Formula, Symmetry, Method, Volume [Å³/atom], experiment
K2Ca2NF3, R-3m, DFT-r2SCAN, 16.8, -
Al5Sc7Zr8, "P4/m, #83", DFT-r2SCAN, 21.1, -
AcF7Pb2, "I4/mmm, #139", r2SCAN+rVV10, 15.5, -
AuCo2NaO4, "P-6m2, #187", r2SCAN+U, 10.2, -
SnV3, "Cmcm, #63", DFT-r2SCAN, 15.7, SnV3 (Pm-3n): volume 15.39 Å³/atom (diffraction)
Ac2Rh3Zn, "R-3m, #166", DFT-r2SCAN, 20.2, -
Lu2N2Pt, "I4/mmm, #139", DFT-r2SCAN, 14.0, -
BeSc2S4, Fd-3m, DFT-r2SCAN, 19.0, -
Cd2Sr3, "P4/mbm, #127", DFT-r2SCAN, 38.5, -
skutterudite cobalt triarsenide, -, DFT-r2SCAN, 17.2, volume 17.20 Å³/atom (diffraction)
Co2CrO6, P-31m, DFT-r2SCAN, 8.6, -
GeInLiTe4, "I-4, #82", r2SCAN+rVV10, 32.3, -
AlBr2ScSe2, "P-3m1, #164", r2SCAN+D4, 27.4, -
PbBrCl, P21/m, DFT-r2SCAN, 31.6, -
CuH2Ti2, "I4/mmm, #139", DFT-r2SCAN, 10.1, -
CuPt-ordered In0.5Ga0.5As, "R3m, #160", DFT-HSE06, 25.7, -